* AgBiS in Pnma: DFT-HSE06 calculated energy band gap 0.56 eV
* lithium niobite (LiNbO2) in P63/mmc, neutral vacant Nb site, Nb-rich: DFT-r2SCAN ΔEf 3.79 eV
* Cu2SiSe3 in Imm2, (010) face, slab: large: BEEF-vdW, on RPBE's structures ΔE_ads of H* (DFT, BEEF-vdW) 1.10 eV
* Sc4SbTe4 in C2/m, (201) surface: r2SCAN+rVV10 surface energy γ 0.58 J/m2
* calcium tungstate (CaWO4) in P2/c: DFT-HSE06 volume per atom 12.9 Å^3/atom [measured: CaWO4 (I41/a): volume = 13.03 Å³/atom (diffraction)]
* Rb2VO3 in Cmcm: r2SCAN+U (on a learned potential's structures, which DFT didn't relax again where its forces were small, with any size correction from that potential's own relaxations) (remark: here with no correction for the supercell's size) interstitial Cu migration barrier along the lowest-energy path 0.453 eV
* Ge7OsTe16 in I-4: r2SCAN+rVV10 crystallographic density Dx 5.78 g/cm3, energy relative to competing phases 105 meV atom⁻¹, E_coh 3.17 eV atom⁻¹
* Rb5YO4 in Pbca: DFT-r2SCAN weighted surface energy of the Wulff shape 0.35 J/m2, relative area of the most exposed facet family in the Wulff construction 62 %, flatness of the Wulff construction 1.2, crystal elongation from the Wulff construction 1.046, Wulff shape sphericity Ψ 0.92, energy of formation of a 5 nm nanocrystal -1.734 eV atom⁻¹